Simulation summary

compound	space group	system	theory	remark	theoretical E_g [eV]	expt.
cubic Laves phase EuRh2	-	-2.4% biaxial strain in the (001) plane	BEEF-vdW	-	0.00	-
InN	P6_3/mmc, hexagonal	-	TASK	-	0.20	InN (wurtzite, P63mc): band gap 0.69 eV (298 K)
CH6F6N3As	R-3m	at 1.5 GPa	B3LYP	-	5.15	-
Mg3OSe2	Immm, orthorhombic	-	HSE06	-	2.00	-
CsRbNiI5	Imm2, orthorhombic	-	PBEsol+DMFT	-	0.40	-
CoGe2	C2/m, monoclinic	+3% biaxial strain in the (001) plane	HSE06	-	0.00	unstrained CoGe2 (phase not stated): band gap 0 eV (metallic, no gap)
ZrSeTe	P21/m	at 4 GPa	LDA	-	0.00	-
NCl	F-43m	-	HSE06	-	0.00	-
ZrNi4Zn2Ge	P4/mmm, tetragonal	-	HSE06	-	0.00	-
AgNCO	Cmcm	-	TASK	-	2.68	optical gap 4.0 eV (optical)
Fe3Ni	Cmmm, orthorhombic	-	WC	-	0.00	-
LuFeSi	P-62m, hexagonal	-	HSE06	doubtful: the cell isn't fully relaxed	0.00	-